Simulation summary

| compound | symmetry | system | method | result | measured |
|---|---|---|---|---|---|
| HfScRb2O3N | Pmm2 | - | r²SCAN+rVV10 | net magnetic moment μ 0.00 μB per atom | - |
| Al4Nb2Y | I4/mmm | - | DFT (r2SCAN) | cell volume per atom 18.5 Å³/atom | - |
| Au2Ag3K | P6/mmm | - | DFT (r2SCAN) | cell volume per atom 21.7 Å³/atom | - |
| Zr4Mn3Fe3Ni2 | P63/mmc | - | DFT (r2SCAN) | incompressibility 118 GPa | - |
| VLaO4 | I4_1/a | - | r²SCAN+U | G 48 GPa; Young's modulus E 129 GPa | - |
| SO3 | P2_12_12_1 | - | hybrid DFT (HSE06) | calculated Eg 7.56 eV | - |
| RbBaZrNbO6 | F-43m | - | DFT (LDA) | G 110 GPa; Young's modulus E 277 GPa | - |
| Na7Ba4CaMg4SiO4(PO4)7 | P1 | - | DFT (r2SCAN) | incompressibility 90 GPa | - |
| monoclinic GaInO3 | C2/m | - | G0W0 from r²SCAN (with r²SCAN's spin-orbit coupling added) | calculated minimum direct band gap (G0W0+SOC) 4.04 eV; calculated G0W0+SOC direct–fundamental gap difference 0.05 eV | - |
| CuBi8K23Cl48 | P1 | - | HSEsol | calculated Eg (with SOC) 3.04 eV; mass per unit volume 2.89 g/cc; signed distance to the hull of all other phases (positive above) 7 meV atom⁻¹ | - |
| In2NaK5NHS5 | P1 | - | DFT (r2SCAN) | mass per unit volume 2.57 g/cc; signed distance to the hull of all other phases (positive above) 55 meV atom⁻¹; cohesive energy 3.17 eV/atom | - |
| SnCd3Ni4 | Im-3m | - | a learned potential, on a structure that the potential relaxed and DFT didn't | MLIP-relaxed volume (no DFT relaxation) 14.72 Å³/atom; ΔEf with both energy and relaxation from an ML potential instead of DFT -0.092 eV/atom; ML-potential decomposition energy (negative if stable, structure relaxed by the potential and not by DFT) 59 meV atom⁻¹ | - |
| Cr9MgTe10 | P-3m1 | - | DFT (r2SCAN) | E_form -0.43 eV/atom | - |
| TiRe | Pm-3m | (221) surface | DFT (PBEsol) | E_vac − EF 4.24 eV | - |
| ScHf5N3 | C2/m | (40-1) surface | DFT (r2SCAN) | surface energy 2.08 J m-2 | - |
| Ti7Si16TeO48 | P2 | - | r²SCANh | E_form -3.02 eV/atom | - |
| BiIn2O3F3 | P21212 | - | r²SCAN+rVV10 | incompressibility 106 GPa | - |
| BaGa4Se7 | Pc | (010) surface | r²SCAN+rVV10 | surface energy 0.60 J m-2 | - |
| NiSO4 | Cmcm | - | DFT (r2SCAN) | max. atomic moment 1.68 μ_B; magnetic polarization J 0.00 T; min(E_non-FM) − EFM -16 meV per magnetic atom | ordered moment 2.1 μB (orthorhombic, for Ni, 4.2 K) |
| Sc5Si6 | Cmmm | - | DFT (r2SCAN) | mass per unit volume 3.34 g/cc; signed distance to the hull of all other phases (positive above) 29 meV atom⁻¹; cohesive energy 5.14 eV/atom; N(EF) 0.37 per eV per atom | - |
| AlFeMnW | F-43m | - | DFT (r2SCAN) | G 165 GPa; Young's modulus E 409 GPa | - |
| TiSi2O6 | P43212 | - | DFT (r2SCAN) | E_form -3.05 eV/atom | - |
| rhombohedral GeSe | - | - | r²SCAN+rVV10 | G 27 GPa; Young's modulus E 67 GPa | - |
| CdAg2GeS4 | I-4 | - | hybrid DFT (HSE06) | calculated direct gap Eg^dir 1.97 eV | CdAg2GeS4 (orthorhombic, Pna2_1, Pna21): band gap 2.32 eV |
| paramontroseite VO2 | - | - | r²SCAN+U | incompressibility 146 GPa | VO2 (monoclinic M1, P21/c): bulk modulus 213 GPa (300 K, high-pressure powder XRD) |
| InPO4 | P3_121 | - | DFT (r2SCAN) | net magnetic moment μ 0.00 μB per atom | - |
| NiLu2Sb2 | R3m | - | DFT (r2SCAN) | mass per unit volume 9.23 g/cc; signed distance to the hull of all other phases (positive above) 31 meV atom⁻¹; cohesive energy 4.71 eV/atom; N(EF) 0.14 per eV per atom | - |
| LiMgPO4 | R3 | - | hybrid DFT (HSE06) | cell volume per atom 11.8 Å³/atom | LiMgPO4 (Pnma): volume 10.05 Å³/atom (diffraction) |
| BAs | P6_3mc | - | hybrid DFT (HSE06) | calculated direct gap Eg^dir 3.27 eV; calculated Eg (with SOC) 1.83 eV; mass per unit volume 5.25 g/cc; signed distance to the hull of all other phases (positive above) 17 meV atom⁻¹ | BAs (F-43m): smallest direct gap 4.12 eV (298 K, ellipsometry), band gap 1.8 eV (approximate value), density 5.22 g/cm³ |
| GaIr2 | Pmma | - | DFT (r2SCAN) | E_form -0.25 eV/atom | - |
| NaCaSb | F-43m | - | hybrid DFT (HSE06) | calculated direct gap Eg^dir 2.53 eV; calculated Eg (with SOC) 2.06 eV | - |
| BiTe2 | C2/m | - | r²SCAN+D4 | net magnetic moment μ 0.00 μB per atom | - |